DFT results

- ordered Bi₂Se₀.₅Te₂.₅ (Cm), at p = 4 GPa: r²SCAN+D3(BJ) unit-cell parameter a 15.16 angstrom, unit-cell parameter b 4.187 angstrom, c-axis length 9.462 angstrom, calculated density 8.599 g/cc, mean NN distance 2.904 angstrom, average of the 5 shortest interatomic distances from the Bi site 3.041 angstrom
- ordered GeS₀.₅Te₀.₅ (Cm): PBE (remark: doubtful) unit-cell parameter a 7.532 angstrom
- CuAu-ordered In₀.₅Ga₀.₅Sb, biaxially strained by -2% in the (001) plane: PBEsol unit-cell parameter a 4.374 angstrom, c-axis length 6.460 angstrom, calculated density 5.752 g/cc, mean NN distance 2.687 angstrom, shortest Sb nearest-neighbour distance 2.654 angstrom, maximum first-shell Sb–neighbour separation r_max 2.786 angstrom
- ordered Hf₀.₇₅Zr₀.₂₅O₂ (Pmm2), +2% uniaxial strain parallel to [010]: PBE unit-cell parameter a 3.555 angstrom, unit-cell parameter b 7.337 angstrom, c-axis length 5.236 angstrom, calculated density 9.177 g/cc, mean NN distance 2.065 angstrom, shortest O nearest-neighbour distance 2.053 angstrom
- Cs2RbI3 (I4/mmm): PBEsol unit-cell parameter a 5.338 angstrom, c-axis length 22.58 angstrom, calculated density 3.777 g/cc, mean NN distance 3.723 angstrom, shortest Rb nearest-neighbour distance 3.679 angstrom, maximum first-shell Rb–neighbour separation r_max 3.775 angstrom
- ordered Sn₀.₅Si₁.₅GeC (Cmm2): r2SCAN unit-cell parameter a 6.336 angstrom, unit-cell parameter b 7.731 angstrom, c-axis length 5.315 angstrom, calculated density 4.748 g/cc, mean NN distance 2.081 angstrom
- cadmium zinc vanadium oxide (CdZnV₂O₇) (C2), biaxially strained by +0.75% in the (001) plane: LDA unit-cell parameter a 6.622 angstrom, unit-cell parameter b 8.684 angstrom, c-axis length 4.891 angstrom, calculated density 4.738 g/cc, mean NN distance 1.774 angstrom, shortest Zn nearest-neighbour distance 2.045 angstrom
- CrSbCo2O6 (Cmcm): PBE+U unit-cell parameter a 7.994 angstrom, unit-cell parameter b 12.65 angstrom, c-axis length 5.370 angstrom
- tetragonal bismuth ferrite, biaxially strained by +1.5% in the (001) plane: rev-vdW-DF2 unit-cell parameter a 3.770 angstrom, c-axis length 4.652 angstrom, calculated density 7.854 g/cc, mean NN distance 2.000 angstrom, shortest O nearest-neighbour distance 1.848 angstrom, maximum first-shell O–neighbour separation r_max 1.983 angstrom; vs lab value: unstrained BiFeO3 (R3c): density = 8.31 g/cm³ (polycrystal, pycnometer)
- cubic lanthanum aluminate, biaxially strained by +1.5% in the (111) plane: PBE unit-cell parameter a 3.849 angstrom, calculated density 6.230 g/cc, mean NN distance 2.080 angstrom, shortest O nearest-neighbour distance 1.925 angstrom, maximum first-shell O–neighbour separation r_max 1.925 angstrom, out-of-plane strain normal to (111) -0.693 %; vs lab value: unstrained LaAlO3 (E2_1 (perovskite type), Pm-3m): a = 3.79 Å; unstrained LaAlO3 (perovskite, R-3c): density = 6.532 g/cm³ (from unit-cell volume)
- HfSi₂O₆ (C2), biaxially strained by +0.8% in the (001) plane: PBE unit-cell parameter a 9.981 angstrom, unit-cell parameter b 5.052 angstrom, c-axis length 5.856 angstrom, calculated density 3.721 g/cc, mean NN distance 1.667 angstrom, shortest Si nearest-neighbour distance 1.629 angstrom
- PbGe₂SiO₈ (C2): PBE unit-cell parameter a 7.085 angstrom, unit-cell parameter b 7.100 angstrom, c-axis length 7.768 angstrom, calculated density 4.322 g/cc, mean NN distance 1.751 angstrom, conventional unit cell angle β 90.22 degrees
- zirconium tungsten tantalum carbide (ZrWTaC₃) (P3m1): PBEsol unit-cell parameter a 3.165 angstrom, c-axis length 7.748 angstrom, calculated density 12.15 g/cc, mean NN distance 2.216 angstrom
- GeC₃ (P-4m2): PBE unit-cell parameter a 2.861 angstrom, c-axis length 4.254 angstrom, calculated density 5.180 g/cc, mean NN distance 1.729 angstrom
- rutile-type tungsten dioxide, biaxially strained by +3% in the (001) plane: LDA unit-cell parameter a 5.086 angstrom, c-axis length 2.625 angstrom, calculated density 10.55 g/cc, mean NN distance 2.009 angstrom, shortest W nearest-neighbour distance 2.009 angstrom, maximum first-shell W–neighbour separation r_max 2.060 angstrom; vs lab value: unstrained WO2 (P21/c): density = 11.05 g/cm³
- 3R-tantalum diselenide (R3m): r²SCAN+D3(BJ) unit-cell parameter a 3.450 angstrom, c-axis length 19.30 angstrom, calculated density 8.487 g/cc, mean NN distance 2.593 angstrom, d_min(Ta–any atom) 2.592 angstrom; vs lab value: a = 3.437 Å (3R), density = 8.6 g/cm³ (3R)
- GeSi11 (Pmm2), +1% uniaxial strain along [010]: PBEsol unit-cell parameter a 3.860 angstrom, unit-cell parameter b 11.71 angstrom, c-axis length 5.430 angstrom, calculated density 2.581 g/cc, mean NN distance 2.362 angstrom, shortest Ge nearest-neighbour distance 2.391 angstrom
- nickel monosilicide (Pmmn), biaxially strained by +1.5% in the (001) plane: PBE unit-cell parameter a 3.077 angstrom, unit-cell parameter b 3.320 angstrom, c-axis length 4.681 angstrom, calculated density 6.026 g/cc, mean NN distance 2.340 angstrom, shortest Ni nearest-neighbour distance 2.340 angstrom; vs lab value: NiSi (Pmmn): a = 3.027 Å (powder XRD, on the paper's own axes); unstrained NiSi (orthorhombic, Pnma): density = 5.92 g/cm³ (theoretical density)
- scandium indium nitride (Sc₅In₂N₇) (C2/m): PBE unit-cell parameter a 10.71 angstrom, unit-cell parameter b 3.236 angstrom, c-axis length 9.732 angstrom, calculated density 5.471 g/cc, mean NN distance 2.248 angstrom, conventional unit cell angle β 96.28 degrees
- strontium nickel arsenide (SrNi₂As₂) (I4/mmm), biaxially strained by +1% in the (001) plane: PBE unit-cell parameter a 4.196 angstrom, c-axis length 10.38 angstrom, calculated density 6.446 g/cc, mean NN distance 2.570 angstrom, shortest Sr nearest-neighbour distance 3.307 angstrom, maximum first-shell Sr–neighbour separation r_max 4.196 angstrom; vs lab value: unstrained SrNi2As2 (ThCr2Si2-type collapsed tetragonal, I4/mmm): a = 4.148, c = 10.231 Å (single crystal, 300 K, single-crystal XRD)
- W2TiRuO8 (P2/m), +3% biaxial strain in the (001) plane: PBE unit-cell parameter a 4.973 angstrom, unit-cell parameter b 2.952 angstrom, c-axis length 9.268 angstrom, calculated density 7.870 g/cc, mean NN distance 1.967 angstrom, shortest Ru nearest-neighbour distance 2.047 angstrom
- fluorite zirconia: PBEsol unit-cell parameter a 5.061 angstrom, calculated density 6.315 g/cc, mean NN distance 2.191 angstrom; vs lab value: a = 5.11 Å (cubic), density = 5.89 g/cm³ (cubic, single crystal, synthetic gem cubic zirconia)
- GeSi2 (P-3m1), +1.2% uniaxial strain along [1-100]: PBEsol unit-cell parameter a 3.927 angstrom, c-axis length 9.505 angstrom, calculated density 3.395 g/cc, mean NN distance 2.365 angstrom, shortest Ge nearest-neighbour distance 2.392 angstrom, maximum first-shell Ge–neighbour separation r_max 2.455 angstrom
- Fe₅Co₃ intermetallic (Im-3m): PBEsol unit-cell parameter a 5.604 angstrom, calculated density 8.605 g/cc, mean NN distance 2.427 angstrom, shortest Fe nearest-neighbour distance 2.427 angstrom, maximum first-shell Fe–neighbour separation r_max 2.427 angstrom
- In₅N₂P₂As (I-4m2): PBEsol unit-cell parameter a 3.944 angstrom, c-axis length 27.59 angstrom, calculated density 5.719 g/cc, mean NN distance 2.357 angstrom
- AgIn2 (R3m): PBE unit-cell parameter a 3.428 angstrom, c-axis length 21.04 angstrom, calculated density 7.852 g/cc, mean NN distance 2.969 angstrom, shortest In nearest-neighbour distance 2.968 angstrom, maximum first-shell In–neighbour separation r_max 3.428 angstrom
- ordered Ga₀.₅Al₀.₅P (R3m), at p = 6 GPa: PBEsol unit-cell parameter a 3.779 angstrom, c-axis length 18.51 angstrom, calculated density 3.452 g/cc, mean NN distance 2.313 angstrom, shortest Al nearest-neighbour distance 2.315 angstrom, maximum first-shell Al–neighbour separation r_max 2.319 angstrom
- manganese mercury fluoride (MnHg₂F₆) (P4₂/mnm): PBE+U unit-cell parameter a 5.205 angstrom, c-axis length 10.78 angstrom
- tungsten rhenium oxide (WReO₆) (P4/mmm), at p = 4 GPa: PBEsol unit-cell parameter a 3.768 angstrom, c-axis length 7.538 angstrom, calculated density 7.232 g/cc, mean NN distance 1.877 angstrom, shortest W nearest-neighbour distance 1.884 angstrom, maximum first-shell W–neighbour separation r_max 1.904 angstrom
- Na2HgI4 (I-4): r2SCAN unit-cell parameter a 6.794 angstrom, c-axis length 13.26 angstrom, calculated density 4.092 g/cc, mean NN distance 2.906 angstrom, shortest Na nearest-neighbour distance 3.061 angstrom, maximum first-shell Na–neighbour separation r_max 3.081 angstrom
- Cr₂TeO₆ (P4₂/mnm): PBE (remark: not the ground state) unit-cell parameter a 4.595 angstrom, c-axis length 9.153 angstrom, calculated density 5.630 g/cc, mean NN distance 1.972 angstrom; vs lab value: a = 4.546, c = 9.014 Å (diffraction)
- SnSi5Ge6 (Pmm2), -1.5% uniaxial strain along [100]: PBEsol unit-cell parameter a 3.921 angstrom, unit-cell parameter b 11.97 angstrom, c-axis length 5.644 angstrom, calculated density 4.355 g/cc, mean NN distance 2.407 angstrom, shortest Ge nearest-neighbour distance 2.382 angstrom